Task: estimate the r2SCAN meta-GGA result for LaYSiN₂O₂ (P3m1) (cell parameters taken from LaYCN₂O₂).
Answer: calculated energy gap 1.06 eV

Task: estimate the CAM-B3LYP result for Cs₂NaLi₂Br₅ (C2/m).
Answer: calculated energy gap 8.69 eV

Task: estimate the TPSS result for Mo₂CrPdN (P4/mmm).
Answer: calculated energy gap 0.00 eV

Task: estimate the HSE06 hybrid DFT result for MoSnPtTe₆ (Cm).
Answer: calculated energy gap 0.00 eV

Q: What does r2SCANh give for Sr₂HFBr₂ (P4̄m2) (cell parameters taken from Ba₂HFBr₂)?
A: The calculated energy gap is 5.24 eV.

Q: What does HSE06 hybrid DFT give for Pb2Sn2HgS5 (Cm) (Cm order with 50% unlike pairs)?
A: The calculated energy gap is 1.12 eV.

As measured, PbTe0.5Se0.5 (alloy, Fm-3m) has a band gap of 0.3 eV (300 K, optical gap).
Task: estimate the HSE06 hybrid DFT result for ordered PbTe₀.₅Se₀.₅ (P4/mmm).
Answer: calculated energy gap 0.00 eV

Q: What does HISS give for BaTiH4 (R-3m)?
A: The calculated energy gap is 0.00 eV.

Measurements on unstrained Fe (Im-3m) find a band gap of 0 eV (a metal, no gap).
Task: estimate the DFT-LDA result for bcc Fe (+2% (110) biaxial strain).
Answer: calculated energy gap 0.00 eV

Q: What does PBEsol+DMFT give for NaSrRhF₆ (P312) (+0.8% (0001) biaxial strain) (remark: doubtful: the differences between the cells may be largely numerical noise or rounding)?
A: The calculated energy gap is 2.67 eV.

Q: What does HSE06+D3(BJ) give for alpha-Bi₂SeO₅?
A: The calculated energy gap is 4.11 eV.

Q: What does SCAN+rVV10 give for Sb₂Ga₂SSe₅ (Cm) (uniaxial strain ∥ [001]: +1.5%)?
A: The calculated energy gap is 0.49 eV.